When ZrTiF6 (Fm-3m) is calculated with r²SCAN (remark: not the ground state), the atomic volume is 17.1 A^3/atom. As measured, ZrTiF6 (Fm-3m) has a volume of 17.29 Å³/atom (diffraction).
When Pb2PtRhTi2 (P-6m2) (in the Ti2RhPtAl2 lattice) is calculated with HSE06, the lowest q = 0 optical phonon frequency ν_opt (minus sign if imaginary) is 71.32 cm^-1.
When KNaBa2Br6 (R3) (-0.75% biaxial strain in the (0001) plane) is calculated with optPBE-vdW, the energy relative to the unstrained structure is 0.294 meV atom⁻¹ and the direction-averaged in-plane stress σip (positive for tension) is -0.146 GPa.
We ran r²SCAN on Zn3Hg4CdSe8 (R3m) and found that its atomic volume is 26.8 A^3/atom.
When Ni2SrGe2 (I4/mmm) is calculated with AM05, the average DOS within approximately ±0.2 eV of the Fermi level is 0.635 states/eV per atom.
When MgVO3 (Cmcm) (+0.8% biaxial strain in the (100) plane) is calculated with mTASK, the total magnetic moment per atom is 0.20 Bohr magnetons per atom.
When AlIn5As2Sb4 (P3m1) is calculated with MACE-MPA-0 (machine-learned potential), the lowest q = 0 optical phonon frequency ν_opt (minus sign if imaginary) is 22.44 cm^-1.
We ran LDA on InMnVCl6 (P312) (remark: doubtful: it relaxed to a cell whose proportions differ from the given one's by over 8%) and found that its atomic volume is 23.0 A^3/atom.
When TiSi2C3 (P3m1) (under 15 GPa) is calculated with r²SCAN, the atomic volume is 10.5 A^3/atom.
We ran PET-MAD-S 1.6+D3(BJ) (machine-learned potential) on B-type Y2O3 and found that its atomic volume is 13.6 A^3/atom. In experiments on Y2O3 (Ia-3), the volume is 15.07 Å³/atom (298 K, diffraction).
We ran r²SCAN on CdCaSi (Cmcm) and found that its lattice parameter a is 4.484 Å, its unit-cell edge length b is 7.759 Å, its density ρ is 4.252 g cm⁻³, its average nearest-neighbor distance is 2.820 Å and its average distance d_avg from Ca to the 12 nearest atoms is 3.287 Å.
We ran PBEsol on MoAs (P-6m2) (-1% uniaxial strain parallel to [0001]) and found that its bulk resistivity at room temperature is 13.2 μΩ cm.
When ZnMgSc2 (P4/mmm) is calculated with r²SCAN, the atomic volume is 20.9 A^3/atom.
We ran MEAM (force field) on Pt4Cu (I4/m) ((001)-plane biaxial strain: +0.8%) (remark: without LO-TO splitting) and found that its highest Γ-point phonon frequency is 170 cm^-1.
When Ti3NbSb2P2 (P3m1) (+3% strain along [0001], no Poisson relaxation) is calculated with PBEsol, the average DOS within approximately ±0.2 eV of the Fermi level is 0.450 states/eV per atom, the energy relative to the unstrained structure is 9.713 meV atom⁻¹ and the axial stress under uniaxial loading (tensile positive) is 5.650 GPa.
When Al3GaAs4 (R3m) is calculated with r²SCAN, the lattice parameter a is 4.014 Å, the c-axis lattice parameter is 39.31 Å, the density ρ is 4.090 g cm⁻³ and the average nearest-neighbor distance is 2.457 Å.
We ran r²SCAN on GaCu2Rh (P4/mmm) (+3% strain along [110], no Poisson relaxation) and found that its average nearest-neighbor distance is 2.544 Å, its shortest Cu–neighbor distance in the first coordination shell is 2.544 Å and its longest Cu–X distance (X = first-shell neighbor) is 2.675 Å.
We ran AM05 on Ca4TeSe3 (Pm-3m) and found that its formation energy from the elements is -1.89 eV atom⁻¹.
When SeO2 (Pmc21) (+3% uniaxial strain parallel to [010]) is calculated with rVV10 (remark: doubtful: it relaxed to a cell whose proportions differ from the given one's by over 8%), the calculated E_gap is 3.37 eV.
We ran PBEsol+DMFT on Mn3Ge (P63/mmc) and found that its max. long-lived d moment (PM state) is 1.531 μB, its largest equal-time local magnetic moment of any d shell is 2.425 μB and its QP mass enhancement is 3.571.
When InGaP2 (Cmmm) (at 6 GPa) is calculated with r2SCAN+D3(BJ), the calculated min. direct gap is 1.363 eV. Experiment gives Ga0.5In0.5P (alloy, F-43m) at ambient pressure a band gap of 1.98 eV.
We ran vdW-DF3-opt1 on LaAu2B2C (I4/mmm) and found that its formation energy from the elements is -0.28 eV atom⁻¹.
We ran r²SCAN on InLu2S (R-3m) and found that its ab-plane ρ × λ is 16.41 10⁻¹⁶ Ω m² and its c-axis resistivity–mean free path product is 21.53 10⁻¹⁶ Ω m².
When BiGaMg (F-43m) is calculated with r²SCAN, the calculated E_gap is 0.31 eV.
We ran r²SCAN on ScKFr2Br2Cl4 (I4/mmm) and found that its formation energy from the elements is -2.32 eV atom⁻¹.
When SnCaNaK (F-43m) is calculated with PBEsol on HSE06 bands + SOC, the 300 K electron mobility averaged over x, y and z is 170.7 cm²/Vs and the directionally averaged hole mobility at 300 K is 37.26 cm²/Vs.
When Ti2BaN3 (Immm) is calculated with HSE06 (remark: without LO-TO splitting), the highest Γ-point phonon frequency is 573 cm^-1.
When Hf2GeN (P63/mmc) is calculated with TM, the formation energy from the elements is -1.25 eV atom⁻¹.
When HfKF5 (Immm) is calculated with PBEsol, the lowest q = 0 optical phonon frequency ν_opt (minus sign if imaginary) is 37.77 cm^-1, the average high-frequency dielectric constant is 1.909 and the long-wavelength refractive index n∞ averaged over polarisation directions is 1.381.
When Rb4Se3S (P3m1) is calculated with HLE16, the average high-frequency dielectric constant is 2.652 and the long-wavelength refractive index n∞ averaged over polarisation directions is 1.629.
When Al2InW (I4/mmm) is calculated with HSE06 (remark: without LO-TO splitting), the highest Γ-point phonon frequency is 315 cm^-1.
When Cu2As (Immm) is calculated with PBEsol, the average DOS within approximately ±0.2 eV of the Fermi level is 0.282 states/eV per atom, the mean Fermi velocity ⟨vF⟩ is 7.996 10⁵ m/s, the isotropically averaged Drude plasma energy is 6.138 eV and the ρ0λ averaged over transport directions is 11.27 10⁻¹⁶ Ω m².